Simulation summary

compound  symmetry  case  measured  theory  remark  result
MgCdZnTe3  P3m1  -  -  DFT (PBE)  without LO-TO splitting  top optical phonon 256 cm⁻¹
tetragonal SrCu2Sb2 (strontium copper antimonide)  P4/nmm, No. 129  (100) slab, 6.8 Å thick film  -  DFT (PBEsol)  doubtful  density of states within about 0.2 eV of the Fermi level 0.402 states/eV per atom
tetragonal PbFBr  P4/nmm, No. 129  two-dimensional crystal, layer number N = 1  -  rev-vdW-DF2  -  mean distance to the nearest neighbour 2.754 Å; height between the outermost atoms 5.773 Å; lattice constant a 4.068 Å
IrAl intermetallic  -  slab model of the (110) surface, ~11 Å thick, outermost Al replaced by W  -  rev-vdW-DF2  -  density of states within about 0.2 eV of the Fermi level 0.664 states/eV per atom
barium chloride (BaCl2)  -  slab model of the (001) surface, ~9 Å thick  -  optB88-vdW  -  electron affinity 1.94 eV
orthorhombic In2GaAlAs4 (indium gallium aluminum arsenide)  Pmm2, No. 25  neutral point defect In_Al, 32-atom cell, μi = μi(pure element)  -  DFT-LDA  doubtful: it includes the strain energy of another functional's geometry  defect formation energy 0.31 eV
D023 ZrAl3  I4/mmm  Ga substituting for Al (site 2 of 3), 8.33% Ga  -  r2SCAN meta-GGA  -  density of states within about 0.4 eV of the Fermi level 0.265 states/eV per atom
HfZrCN  R3m  neutral N-on-C antisite, under +2% of biaxial strain in the (0001) plane, 28-atom cell  -  DFT (PBE)  -  density of states within about 0.4 eV of the Fermi level 0.256 states/eV per atom
rhombohedral TiTa3C3 (titanium tantalum carbide)  R3m, No. 160  (11-20) slab, 7.7 Å thick film  -  r²SCAN+SOC  doubtful: it includes the strain energy of another functional's geometry  surface energy 3.66 J/m²
tungstenite (tungsten disulfide)  P6_3/mmc, No. 194  point defect Nb_W, 1 in every 8 substituted  WS2 (layered van der Waals crystal, P63/mmc): band gap 1.4 eV (300 K, ionic liquid-gated ambipolar transistor transfer curves)  DFT-LDA  -  computed widest gap near the Fermi level 0.621 eV; computed gap between filled and empty levels 0.000 eV
orthorhombic aluminum antimonide (AlSb)  Cmc2_1, No. 36  point defect Cd_Al, doped at 1 in 16, biaxially strained by +0.5% in the (11-20) plane  -  DFT (PBEsol)  -  lattice constant a 4.332 Å; lattice constant b 7.570 Å; lattice constant c 7.196 Å; mean distance from the doped site to its 4 nearest neighbours 2.764 Å; change in volume per atom -0.061 %
InGaTe2 (indium gallium telluride)  -  neutral point defect Vac_Ga (site 2 of 2) in a sheet, 36 atoms/cell  -  DFT (PBE)  doubtful  net spin moment of the cell 0.349 μB; largest spin moment on one atom 0.007 μB
monoclinic Ba3P4 (barium phosphide)  Cc, No. 9  neutral point defect Vac_Ba (site 2 of 2), 28 atoms/cell  -  r2SCAN meta-GGA  -  net spin moment of the cell 1.923 μB; largest spin moment on one atom 0.079 μB
trigonal SiH  P-3m1, No. 164  two-dimensional crystal, 2 monolayers  -  DFT-LDA  -  electron affinity 3.25 eV
orthorhombic Li4CaPbTa4O14  Cmmm, No. 65  -  -  DFT (PBEsol)  -  volume 11.8 Å³ per atom
cubic copper(I) oxide (Cu2O)  Pn-3m, No. 224  (111) slab, 4.9 Å thick film  bulk Cu2O (cuprite, Pn-3m): band gap 2.1 eV  HSE03  -  computed band gap 1.80 eV
orthorhombic MgZnTe2 (magnesium zinc telluride)  Pmc2_1, No. 26  (110) slab, 7.8 Å thick film  -  PET-OMat-S (machine-learned potential)  -  surface energy 0.23 J/m²
zinc blende gallium nitride  F-43m, No. 216  -  GaN (P63mc): formation enthalpy -130 kJ/mol (a quantity whose measured values have been debated)  r²SCAN+SOC  doubtful: it includes the strain energy of another functional's geometry  energy of formation -0.65 eV per atom
trigonal MgSn2Br6 (magnesium tin bromide)  P-31m, No. 162  neutral point defect Mg_Sn, 27 atoms/cell  -  DFT-LDA  -  mean outward shift of the defect site's first shell of neighbours -0.246 Å; largest shift of a host atom 0.247 Å
Ge2SiN4  Cc  neutral Ge vacancy (site 1 of 2), 28-atom cell  -  DFT (PBEsol)  -  mean outward shift of the defect site's first shell of neighbours -0.018 Å; largest shift of a host atom 0.102 Å
zirconium carbosulfide MAX phase  -  neutral point defect Vac_Zr, 32 atoms/cell  -  DFT-LDA  -  density of states within about 0.4 eV of the Fermi level 0.256 states/eV per atom
Mo2GaC MAX phase  P63/mmc  neutral Ga-on-Mo antisite, 32-atom cell  -  DFT (PBEsol)  -  density of states within about 0.4 eV of the Fermi level 0.576 states/eV per atom
rhombohedral MgCd3S2Te2  R3m, No. 160  (11-20) slab, 4.3 Å thick film  -  DFT (PBE)  doubtful: it includes the strain energy of another functional's geometry  surface energy 0.23 J/m²
α-aluminum  -  (001) slab, 10.0 Å thick film  work function 4.41 eV (fcc, (001) face)  DFT-LDA  -  work function 4.48 eV